Calculated properties

When Mo2PrSi2C (P4/mmm) is measured, the volume is 16.01 Å³/atom (295 K, diffraction). According to r2SCAN, Mo<sub>2</sub>PrSi<sub>2</sub>C [No. 123] has a cell volume per atom of 16 Å³/atom. At the r2SCAN level, Ni<sub>2</sub>CaLiGe<sub>2</sub> [No. 164] shows a cell volume per atom of 16 Å³/atom. At the r2SCAN level, MgCdGe2As4 [I-4] shows a cell volume per atom of 25 Å³/atom. According to r2SCAN+rVV10, NiMg<sub>6</sub>Te<sub>2</sub> [No. 189] has a cell volume per atom of 22 Å³/atom. At the r2SCAN level, Ga<sub>2</sub>HgAu<sub>2</sub> [No. 194] shows a cell volume per atom of 20 Å³/atom. At the r2SCAN level, NiZnF<sub>6</sub> [No. 148] shows a cell volume per atom of 11 Å³/atom. Measurements on CuWO4 (P-1) find a volume of 11.02 Å³/atom (diffraction). At the r2SCAN level, triclinic CuWO4 [P-1] shows a cell volume per atom of 11 Å³/atom. According to r2SCAN+rVV10, Ta<sub>2</sub>KTe<sub>4</sub> [No. 12] has a cell volume per atom of 30 Å³/atom. At the r2SCAN level, HfTaC2 [I41/amd] shows a cell volume per atom of 12 Å³/atom. According to r2SCAN, chalcopyrite BeGeP<sub>2</sub> has a cell volume per atom of 17 Å³/atom. Measurements on ZrTe (P-6m2) find a volume of 23.68 Å³/atom (diffraction). According to r2SCAN, WC-type ZrTe has a cell volume per atom of 24 Å³/atom. At the HSE06 level, HgAg<sub>2</sub>GeSe<sub>2</sub>S<sub>2</sub> [No. 5] shows a cell volume per atom of 25 Å³/atom.